Simulation summary

CsPbF3 in R3c by HSE06+D3 -> volume 21.8 Å³ per atom; vs lab value: volume = 21.84 Å³/atom (diffraction)